Simulation summary

1. 2H delafossite copper indium oxide: PBEsol a-axis lattice constant 3.297 Å, unit-cell edge length c 11.51 Å, D_calc 6.444 g/cc, average nearest-neighbor distance 1.911 Å, shortest nearest-neighbor distance 1.823 Å
2. Sn8AuPd in C222: PBEsol a-axis lattice constant 6.490 Å, lattice constant b 11.56 Å, unit-cell edge length c 6.422 Å, D_calc 8.636 g/cc, average nearest-neighbor distance 2.793 Å, shortest nearest-neighbor distance 2.785 Å
3. Al4GaInN6 in P3m1, O atom occupying a N lattice site (ON) (site 4 of 6), site fraction 1/18: PBEsol a-axis lattice constant 3.185 Å, unit-cell edge length c 15.65 Å, mean distance between the dopant and its 4 nearest neighbours 2.015 Å, relative variation of the volume per atom 0.505 %
4. bridgmanite (magnesium metasilicate) in Pnma: PBEsol a-axis lattice constant 4.944 Å, lattice constant b 6.917 Å, unit-cell edge length c 4.789 Å, D_calc 4.072 g/cc, average nearest-neighbor distance 1.839 Å, shortest nearest-neighbor distance 1.789 Å [observed: a = 4.929, b = 6.897, c = 4.775 Å (diffraction, on the paper's own axes), density = 4.1 g/cm³ (perovskite, 298 K, magnesium end-member)]
5. gallium(III) arsenide (GaAs) in I-4m2, Si atom occupying a Ga lattice site (SiGa), -2% equibiaxial strain parallel to (001), Si doping level 6.25%: PBE a-axis lattice constant 3.997 Å, unit-cell edge length c 5.897 Å, mean distance between the dopant and its 4 nearest neighbours 2.423 Å, relative variation of the volume per atom 0.486 %
6. InBP2 in R3m, Se substituting for P (4-fold site), 1 in 14: PBE a-axis lattice constant 3.665 Å, unit-cell edge length c 19.19 Å, ⟨dNN⟩ at the dopant site 2.085 Å, relative variation of the volume per atom 0.408 %
7. TiO2-II in Pbcn, Cl substituting for O, 1 in 16: r²SCAN a-axis lattice constant 4.638 Å, lattice constant b 5.679 Å, unit-cell edge length c 4.960 Å, mean distance between the dopant and its 3 nearest neighbours 2.363 Å, relative variation of the volume per atom 6.206 %
8. AlIn2Sb3 in I-4m2, Ge atom occupying an In lattice site (GeIn), x_Ge = 10%: r²SCAN a-axis lattice constant 4.533 Å, unit-cell edge length c 19.32 Å, mean distance between the dopant and its 4 nearest neighbours 2.738 Å, relative variation of the volume per atom -0.326 %
9. Zn2CdO3 in P3m1, In atom occupying a Cd lattice site (InCd), site fraction 1/4: PBE a-axis lattice constant 3.370 Å, unit-cell edge length c 8.398 Å, mean distance between the dopant and its 4 nearest neighbours 2.097 Å, relative variation of the volume per atom 0.177 %
10. AuTe2I in Pmma: PBEsol a-axis lattice constant 12.38 Å, lattice constant b 4.074 Å, unit-cell edge length c 4.736 Å, D_calc 8.048 g/cc, average nearest-neighbor distance 2.848 Å, avg. distance from Te to its 3 NNs 2.731 Å [observed: a = 12.579, b = 4.056, c = 4.741 Å (diffraction, on the paper's own axes)]
11. CoNiSi4 in P4/mmm: PBEsol a-axis lattice constant 3.774 Å, unit-cell edge length c 5.364 Å, D_calc 4.998 g/cc, average nearest-neighbor distance 2.307 Å, avg. distance from Ni to its 8 NNs 2.328 Å
12. In2AlP2Sb in I-4m2, Pb substituting for In, 1 in 10: r²SCAN a-axis lattice constant 4.234 Å, unit-cell edge length c 18.00 Å, mean distance between the dopant and its 4 nearest neighbours 2.816 Å, relative variation of the volume per atom 1.497 %
13. Ta2NbN3 in P3, Mo substituting for Nb (3-fold site), 1 in 6: r²SCAN a-axis lattice constant 5.205 Å, unit-cell edge length c 5.808 Å, mean distance between the dopant and its 3 nearest neighbours 2.023 Å, relative variation of the volume per atom -0.298 %
14. Zn5S3Se2 in R3m: PBE a-axis lattice constant 3.925 Å, unit-cell edge length c 48.20 Å, D_calc 4.501 g/cc, average nearest-neighbor distance 2.385 Å, shortest nearest-neighbor distance 2.350 Å
15. TiTa3C4 in Pm-3m: PBE a-axis lattice constant 4.448 Å
16. Si13C3 in Pm, Sb substituting for Si (site 11 of 13), 3.85% Sb: PBE a-axis lattice constant 6.516 Å, lattice constant b 3.515 Å, unit-cell edge length c 11.88 Å, mean distance between the dopant and its 4 nearest neighbours 2.507 Å, relative variation of the volume per atom 4.128 %